DFT results

At the rev-vdW-DF2 level, BN in P-6m2 shows a mean atomic volume of 8.8 Å³/atom. Experiment gives BN (F-43m) a volume of 5.91 Å³/atom (diffraction).

According to r2SCAN, a neutral V_B center in MoAlB MAB phase (periodic cell with 30 atoms) has a max. displacement of host atoms of 0.096 Å.

According to PBEsol, a neutral Si_Ti center in TiHf2Si6 in #21 (periodic cell with 36 atoms) has a D(E) averaged from about 0.4 eV below to about 0.4 eV above E_F of 0.356 states/eV per atom.

At the vdW-DF level, the (11-20) facet of MgCdS2 in #160 (film 6.1 angstroms in thickness) shows an electron affinity of 3.39 eV.

According to LDA, a sheet of BiSbTe3 in #160 (3-layer) (remark: doubtful) has an electron affinity of 4.69 eV.

At the LDA level, Ca6SiGeN2 in #225 shows a polycrystalline longitudinal elastic wave velocity v_l of 6.525 km/s, an aggregate shear-wave velocity V_S of 3.869 km/s and an elastic-constant Debye temperature T_D of 465.3 K.

According to r2SCAN, beta-BiI (remark: doubtful: it includes the strain energy of another functional's geometry) has a formation energy per atom of -0.46 eV atom⁻¹. Experiment gives it a formation enthalpy of -13.33 kcal/mol (298 K).

At the MACE-MPA-0 (machine-learned potential) level, antiperovskite Ca3PbO in #221 shows a formation energy per atom of -1.62 eV atom⁻¹.

According to HSE06@PBE, a sheet of 3R-MoSe2 in #160 (2-layer) has a calculated band-gap energy of 1.70 eV. As measured, MoSe2 (R3m) has an optical gap of 1.54 eV (nanostructure, 1 layer, photoluminescence).

According to HSE06@PBE, a sheet of Sn2SSe in #26 (4-layer) has a calculated band-gap energy of 1.09 eV.

At the r2SCAN level, the (010) facet of NbW2Mo2 in #8 (film 9.0 angstroms in thickness) (remark: doubtful: it includes the strain energy of another functional's geometry) shows a specific surface energy of 3.10 J m⁻².

At the PBEsol level, the (11-20) surface of MgFeB4 in P6/mmm (9.0 Å film) (remark: doubtful: it includes the strain energy of another functional's geometry) shows a specific surface energy of 1.98 J m⁻².

According to PBE, the (11-20) surface of LaLuO3 in P3m1 (7.5 Å film) has an ionization potential of 4.17 eV.

At the PET-OMat-S (machine-learned potential) level, a neutral V_Pt center in PtNiS2 in #160 (28-atom supercell, referenced to the pure elements) (remark: doubtful: it includes the strain energy of another functional's geometry) shows a formation energy of 1.61 eV.

According to HSE06@PBE, a sheet of MoSSe in #156 (3-layer) (remark: doubtful) has an electron affinity of 3.47 eV.

At the WC level, the (001) facet of PdBiSb in #2 (film 6.3 angstroms in thickness) (remark: doubtful: it includes the strain energy of another functional's geometry) shows a specific surface energy of 0.42 J m⁻².

According to LDA, wurtzite AlAs in P63mc has a calculated band-gap energy of 1.61 eV. In the lab, AlAs (F-43m) shows a band gap of 2.17 eV (300 K, indirect).

According to PBEsol, a neutral H interstitial in ZrTi2N3 in I4/mmm (30-atom cell) has a D(E) averaged from about 0.4 eV below to about 0.4 eV above E_F of 0.385 states/eV per atom.

According to r2SCAN, a neutral Nb vacancy (site 1 of 4) in Nb4AsP3 in Pmm2 (32-atom cell, from the pure elements) has a formation energy of 4.79 eV.

According to PBE, the (010) surface of TiVSi4 in Amm2 (3.5 Å film) has an average nearest-neighbor distance ⟨d_NN⟩ of 2.449 Å, a film thickness t from the outermost nuclear positions of 2.986 Å and a shortest interatomic contact of 2.367 Å.

At the PBE level, the (110) facet of Heusler Ru2FeSn (film 8.7 angstroms in thickness) shows a D(E) averaged from about 0.2 eV below to about 0.2 eV above E_F of 1.016 states/eV per atom, a spin polarization ratio near the Fermi energy of 22.45 % and a maximum local spin moment of 2.938 μ_B.

According to LDA, InGa2P3 in #8 has a mean atomic volume of 21.6 Å³/atom.

According to PBE, the (11-20) surface of Si2GeSn in P3m1 (4.1 Å film, hydrogen-capped) has an electron affinity of 2.74 eV.

At the LDA level, the (001) facet of Ti2VN3 in #139 (film 18.8 angstroms in thickness) (remark: doubtful: it includes the strain energy of another functional's geometry) shows a specific surface energy of 1.45 J m⁻².

At the AM05 level, Sn substituting for Sb in hexagonal Rb3Sb in P63/mmc (1 in 6) (remark: doubtful: the moment doesn't fit the electron count, so bands are partly filled on this k-mesh) shows a total magnetic moment per cell of 1.25 μ_B and a maximum local spin moment of 0.672 μ_B.

At the PBE level, the (010) facet of CoAl6 in #71 (film 3.8 angstroms in thickness) shows a specific surface energy of 1.08 J m⁻².

At the HSE06@PBE level, the (100) facet of NaInSeTe in #12 (film 4.0 angstroms in thickness) shows an ionization potential of 6.27 eV.

At the PBEsol level, Sb8Te3Se3 in #12 shows a calculated band-gap energy of 0.00 eV.

At the PBEsol level, NbWSi4 in P-1 shows an elastic-constant Debye temperature T_D of 633.9 K.

At the MS2 level, ilmenite LiNbO3 shows a calculated max. energy gap near E_F of 4.160 eV and a calculated energy separation between the highest filled and lowest empty states of 4.160 eV. As measured, LiNbO3 (R3c) has a band gap of 4.0 eV (approximate).

According to PBE, the (10-10) surface of ReRu in P-3m1 (7.1 Å film) has a calculated band-gap energy of 0.00 eV.

According to PBEsol+D3(BJ), a sheet of Sb4Se3Te3 (remark: doubtful) has an ionization potential of 4.51 eV.